With optB86b-vdW, we obtain for a sheet of AlVSe4 (space group P2/m) (2 layers) an electron work function of 5.8 eV. Calculations on SnO2 (space group R32) with MACE-MPA-0 (machine-learned potential) yield a mean atomic volume of 27 Å³ per atom. In experiments on SnO2 (P42/mnm), the volume is 11.97 Å³/atom (diffraction). With DFT-HSE06, we obtain for PdPt3S4 (space group Fmmm) a calculated widest gap in the density of states around E_F of 1.303 eV and a calculated occupied-unoccupied gap of 1.303 eV. Calculations on rutile TiO2 with DFT-PBE yield a lattice constant a of 4.647 angstrom, a c-axis lattice parameter of 2.968 angstrom, a mass per unit volume of 4.140 g/cm³, a mean nearest-neighbor separation of 1.960 angstrom and an average distance between Ti and its 6 nearest neighbours of 1.975 angstrom. Experimentally, it has a = 4.58 Å (rutile) and a density of 4.25 g/cm³ (rutile). Calculations on L10 CoPt (space group P4/mmm) with DFT-PBE yield a formation energy from the elements of -0.1 eV atom⁻¹. Calculations on a vanadium-for-Mo substitution (next to 6 S) in Mo4S4SeTe3 (space group P3m1) (doped with 25% vanadium) with PBE+D3(BJ) yield a lattice constant a of 3.290 angstrom, a c-axis lattice parameter of 25.30 angstrom, an average distance from the impurity site to the 6 nearest atoms of 2.385 angstrom and a relative variation of the volume per atom of -1.031 %. Calculations on a Cd2HgSTe2(0 1 0) slab (space group Imm2) (d_slab = 6.7 Å) with DFT-r2SCAN yield an ionization energy of 5.4 eV. Calculations on a HfNbC2(0 1 0) slab (space group Pmmn) (d_slab = 9.1 Å) with DFT-PBE yield an electron work function of 3.7 eV. Calculations on a v_Ge⁰ center (next to 3 Fe and 6 Hf) in HfFeGe (space group P31m) (27-atom host supercell, chemical potentials taken from the elemental phases) with PET-OMat-S (machine-learned potential) yield a defect formation enthalpy ΔH_f of 3.0 eV. Calculations on InGa2B3N3P3 (space group P31m) with DFT-r2SCAN yield a conduction-band effective mass of 0.23 m_e. Calculations on the (0 0 1) surface plane of galena (PbS) (space group Fm-3m) (d_slab = 14.7 Å) with DFT-PBE yield an ionization energy of 4.4 eV. As measured, PbS (Fm-3m) has an ionisation energy of 5 eV (photoemission threshold). With PBE+D3(BJ), we obtain for a neutral O vacancy (next to 3 Pt) in IrPtO4 (space group P-3m1) (24-atom cell) an avg. 1NN radial relaxation around the defect (+ outward, − inward) of -0.072 angstrom and a maximum host-atom displacement of 0.085 angstrom. Calculations on Hf2GeSi3N8 (space group Pm) with DFT-PBEsol yield a mean atomic volume of 13 Å³ per atom. With HSE06@PBE, we obtain for the (110) surface of CsRbCl2 (space group P4/mmm) (13.5 Å film) an electron affinity of 0.9 eV. Calculations on a C49 HfGe2(0 0 1) slab (d_slab = 3.8 Å) with DFT-PBE yield a surface energy σ of 1.2 J/m2. With PBE+D3, we obtain for In2Ga2SSe3 (space group Cm) a conduction-band effective mass of 0.09 m_e. With DFT-r2SCAN, we obtain for the (010) surface of GaAlAs2 (space group Cm) (6.0 Å film) a mean nearest-neighbor separation of 2.429 angstrom, a slab thickness d between the centres of the outermost atoms of 4.425 angstrom and a shortest nearest-neighbor distance of 2.400 angstrom. With DFT-PBE, we obtain for a HfWO4(1 0 1) slab (space group P4/mmm) (d_slab = 8.6 Å) an electron work function of 3.8 eV. Calculations on a Ge3C(11-20) slab (space group P3m1) (d_slab = 7.3 Å) with DFT (LDA) (remark: doubtful: the gap is so narrow that the bands may be crossed or inverted) yield a calculated smallest direct gap of 0.414 eV. Calculations on a L12 Pd3Fe(1 1 1) slab (d_slab = 11.0 Å) with DFT-PBEsol (remark: doubtful) yield a density of states within about 0.2 eV of the Fermi energy of 1.009 states/eV per atom and a DOS spin polarization near E_F of -40.11 %. Calculations on the (010) surface of Cd2HgS2Se (space group Cm) (6.2 Å film) with HSE06@PBE yield an electron affinity of 4.1 eV. With DFT-PBEsol, we obtain for the (100) surface of ZnAuGe2 (space group Pmn21) (8.0 Å film) a density of states within about 0.2 eV of the Fermi energy of 0.335 states/eV per atom. Calculations on Si2GeC (space group P-4m2) with DFT-PBEsol yield a mean atomic volume of 15 Å³ per atom. With HSE06@PBE, we obtain for a HgMg2SeTe2(1 0 0) slab (space group Imm2) (d_slab = 4.5 Å) a calculated smallest direct gap of 2.610 eV. Calculations on Ge4SnSiN8 (space group Pm) with DFT-PBEsol yield a relative permittivity ε_r (electronic contribution, averaged over directions) of 5.255. With DFT (LDA), we obtain for Ca2AgSi (space group Amm2) a density of states within about 0.2 eV of the Fermi energy of 0.610 states/eV per atom and a mean Fermi speed of 3.730 10⁵ m/s. With DFT-r2SCAN, we obtain for a neutral Al interstitial in Al4GeO8 (space group C2/m) (26-atom cell) a total magnetic moment per cell of 1 μ_B and a largest local magnetic moment (spin contribution) of 0.149 μ_B. Calculations on Ru2GeSi (space group P21) with DFT-PBEsol yield a lowest zone-center optical phonon frequency (negative if imaginary) of 134.8 1/cm. Calculations on Ti2NbCN2 (space group Immm) with DFT-PBE yield a density of states within about 0.4 eV of the Fermi energy of 0.368 states/eV per atom. With HSE06@PBE, we obtain for a SnSiO4(0 1 0) slab (space group Cmmm) (d_slab = 6.4 Å) a calculated VBM–CBM gap of 3.3 eV. With PET-MAD-S 1.6 (machine-learned potential), we obtain for a v_Si⁰ center (next to 4 Mo, 5 Si and 1 W) in WMo2Si6 (space group C222) (36-atom host supercell, chemical potentials taken from the elemental phases) a defect formation enthalpy ΔH_f of 0.7 eV. Calculations on MoVSe4 (space group P-6m2) with PBE+D3(BJ) yield a density of states within about 0.4 eV of the Fermi energy of 0.291 states/eV per atom, a DOS spin polarization near E_F of -19.57 % and a largest local magnetic moment (spin contribution) of 0.834 μ_B.